Simulation summary

formula  symmetry  experimental value  functional  remark  result
orthorhombic Ba2Cu2LaNbO8  Ima2  -  r2SCAN+U  -  largest atomic moment 0.59 μB; magnetisation 0.00 T; lead of parallel spins over the best other order -162 meV per magnetic atom
Bi6IrO12  R-3  -  DFT-r2SCAN  -  largest atomic moment 1.02 μB; magnetisation 0.00 T; lead of parallel spins over the best other order -82 meV per magnetic atom
La6N5  C2/m  -  DFT-r2SCAN  -  largest atomic moment 0.03 μB; magnetisation 0.06 T; size of the spin polarisation at Fermi level 2 %
Ba2Ti6O13  C2/m  -  r2SCAN+U  -  largest atomic moment 0.48 μB; magnetisation 0.00 T; lead of parallel spins over the best other order -62 meV per magnetic atom
cubic antiperovskite InMn3N  -  saturation moment per atom 0.618 μB (perovskite, ferromagnetic, per Mn atom)  DFT-r2SCAN  -  largest atomic moment 3.29 μB; magnetisation 0.59 T; size of the spin polarisation at Fermi level 12 %; lead of parallel spins over the best other order -99 meV per magnetic atom
half-Heusler MnNiSb  F-43m  ordered moment 3.85 μB (for Mn, XMCD sum rules), saturation magnetisation 0.84 T (cubic, 298 K)  DFT-r2SCAN  -  largest atomic moment 3.88 μB; magnetisation 0.93 T; size of the spin polarisation at Fermi level 56 %; lead of parallel spins over the best other order 162 meV per magnetic atom
tetragonal ordered FeGa0.25Al0.75  I4/mmm  -  DFT-r2SCAN  -  largest atomic moment 2.38 μB; magnetisation 0.00 T; size of the spin polarisation at Fermi level 0.00 %
MgNi4O8  R-3m  -  r2SCAN+U  -  largest atomic moment 1.71 μB; magnetisation 0.00 T; lead of parallel spins over the best other order -4 meV per magnetic atom
tetragonal MnRhZn6  P4/mmm  -  DFT-r2SCAN  -  largest atomic moment 3.56 μB; magnetisation 0.00 T; size of the spin polarisation at Fermi level 0.00 %; lead of parallel spins over the best other order -29 meV per magnetic atom
BaUO3  Pnma  -  DFT-r2SCAN  the magnetic order is undecided  largest atomic moment 1.65 μB; magnetisation 0.27 T
triclinic O12SnV6  P-1  -  r2SCAN+U  -  largest atomic moment 1.52 μB; magnetisation 0.00 T; lead of parallel spins over the best other order -7 meV per magnetic atom
crichtonite-type BaMn3O38Ti18  -  -  r2SCAN+U  the magnetic order is undecided  largest atomic moment 4.29 μB; magnetisation 0.19 T; lead of parallel spins over the best other order -4 meV per magnetic atom
LuMoO4  C2/c  -  DFT-r2SCAN  -  largest atomic moment 0.46 μB; magnetisation 0.00 T; lead of parallel spins over the best other order -3 meV per magnetic atom
orthorhombic Co2InY2  Cmmm  -  DFT-r2SCAN  -  largest atomic moment 1.55 μB; magnetisation 0.00 T; size of the spin polarisation at Fermi level 0.00 %; lead of parallel spins over the best other order -36 meV per magnetic atom
orthorhombic Bi2In6Mn  Amm2  -  r2SCAN+rVV10  -  largest atomic moment 3.85 μB; magnetisation 0.00 T; size of the spin polarisation at Fermi level 0.00 %; lead of parallel spins over the best other order -42 meV per magnetic atom
Li3Ti2V3O10  P-1  -  r2SCAN+U  -  largest atomic moment 1.50 μB; magnetisation 0.00 T; lead of parallel spins over the best other order -26 meV per magnetic atom